First-principles data

Task: estimate the PBE+D3(BJ) result for a freestanding sheet of VHfS$_4$ (space group P2/m, #10) (2-layer).
Answer: total magnetic moment per atom 0.17 μ_B/atom

Q: What does DFT (PBE) give for the (100) facet of Ga$_3$N$_2$As (space group I$\bar{4}$m2, #119) (3.5 Å thick layer)?
A: The work function φ is 3.86 eV.

Q: What does DFT (PBEsol) give for WTaC$_2$ (space group C2/m, #12)?
A: The E$_{form}$ is -0.25 eV atom⁻¹.

Q: What does DFT (PBE) give for a neutral La vacancy in LaH2F (space group P6/mmm) (32-atom cell, from the pure elements) (remark: doubtful: it includes the strain energy of another functional's geometry)?
A: The defect formation enthalpy ΔH$_f$ is 10.97 eV.

Task: estimate the DFT (PBEsol) result for HfTiO4 (space group C2/m).
Answer: mean atomic volume 12.7 A^3/atom

Task: estimate the DFT (r2SCAN) result for NbTaV$_2$O$_8$ (space group C222, #21) (remark: doubtful: it includes the strain energy of another functional's geometry).
Answer: mixing enthalpy with respect to I$\bar{4}$m2 VNbO$_4$ and I$\bar{4}$m2 VTaO$_4$ 1.915 meV/atom

Task: estimate the PBE+D3(BJ) result for beta-MgCl2 (space group P-3m1).
Answer: a-axis lattice constant 3.614 Å and c 5.833 Å
Experiment gives it a = 3.641, c = 5.927 Å (diffraction).

Q: What does DFT (PBEsol) give for the (010) surface of Cs2Rb (space group Fmmm) (18.9 Å film)?
A: The mean NN distance is 5.032 Å, the film thickness measured between the outermost atomic centers is 15.48 Å and the shortest interatomic distance d$_{min}$ is 4.977 Å.

Q: What does DFT (PBEsol) give for the (11$\bar{2}$0) facet of InScN$_2$ (space group R$\bar{3}$m, #166) (6.5 Å thick layer)?
A: The surface energy σ is 2.10 J/m^2.

Q: What does PBE+D3(BJ) give for a neutral vanadium-on-Nb antisite defect (site 3 of 3) in VNb$_3$Se$_8$ (space group P3m1, #156) (36-atom simulation cell, with respect to the elemental phases)?
A: The defect formation enthalpy ΔH$_f$ is 0.56 eV.

Task: estimate the revPBE result for the (10$\bar{1}$0) facet of NbTa$_2$C$_3$ (space group P$\bar{3}$m1, #164) (10.9 Å thick layer) (remark: doubtful: it includes the strain energy of another functional's geometry).
Answer: surface energy σ 3.27 J/m^2

Q: What does DFT (PBEsol) give for Bi$_4$O$_4$I$_3$Br (space group Pm, #6)?
A: The average ε$_∞$ is 7.858 and the zero-frequency electronic refractive index (directional average) is 2.803.

Q: What does DFT (PBEsol) give for Al$_{10}$MoNb (space group R$\bar{3}$, #148)?
A: The E$_{form}$ is -0.25 eV atom⁻¹.

Task: estimate the DFT (PBE) result for the (11$\bar{2}$0) facet of Si$_2$CGe (space group P3m1, #156) (5.2 Å thick layer).
Answer: surface energy σ 0.56 J/m^2

Task: estimate the DFT (PBEsol) result for the (001) facet of rock-salt indium nitride (14.0 Å thick layer) (remark: doubtful).
Answer: work function φ 4.29 eV

Q: What does PBE+D3(BJ) give for a sheet of gray As (space group R-3m) (2 layers)?
A: The mean NN distance is 2.510 Å, the thickness t measured between outermost atomic centres is 4.927 Å and the mean interlayer spacing ⟨d⟩ is 3.581 Å.

Q: What does DFT (PBEsol) give for ZnCd$_3$Te$_2$S$_2$ (space group Cmm2, #35)?
A: The E$_{form}$ is -0.48 eV atom⁻¹.

Task: estimate the DFT (r2SCAN) result for the (10$\bar{1}$0) facet of wurtzite copper(I) chloride (16.6 Å thick layer).
Answer: conduction band minimum below the vacuum level 4.12 eV

Q: What does DFT (r2SCAN) give for a C atom occupying a N lattice site (C$_\text{N}$) (3-fold site) in GaB$_2$N$_3$ (space group Imm2, #44) (substituted fraction x = 1/15)?
A: The a-axis lattice constant is 2.723 Å, the unit-cell edge length b is 8.278 Å, the c is 4.004 Å, the average of the 3 shortest interatomic distances from the doping site is 1.626 Å and the atomic volume change ΔΩ/Ω$_0$ is 0.834 %.

Q: What does RPBE give for a Sn atom occupying an Al lattice site (Sn$_\text{Al}$) in wurtzite aluminum arsenide (space group P6$_3$mc, #186) (substituted fraction x = 1/18)?
A: The calculated maximum bandgap in the neighbourhood of the Fermi energy is 1.243 eV and the calculated E$_{gap}$ (HOMO-LUMO) is 0.000 eV.
In experiments on undoped AlAs (F-43m), the band gap is 2.16 eV (298 K).

Task: estimate the PBE+D3(BJ) result for Sb4Se3Te3 (space group Pm).
Answer: E$_{form}$ -0.18 eV atom⁻¹

Q: What does DFT (PBE) give for the (010) surface of Pd4Co2Si3 (space group Amm2) (20.6 Å film)?
A: The total magnetic moment per atom is 0.12 μ_B/atom.

Q: What does PBE0 give for a Zr atom occupying a Ti lattice site (Zr$_\text{Ti}$) (6-fold site) in BST50 (space group P4mm, #99) (substituted fraction x = 1/6)?
A: The calculated maximum bandgap in the neighbourhood of the Fermi energy is 4.102 eV and the calculated E$_{gap}$ (HOMO-LUMO) is 4.102 eV.
In the lab, Ba0.5Sr0.5TiO3 (alloy, Pm-3m) shows an optical gap of 3.96 eV (film).

Task: estimate the DFT (PBEsol) result for MgCd4HgSe4S2 (space group Cm).
Answer: mean atomic volume 26.8 A^3/atom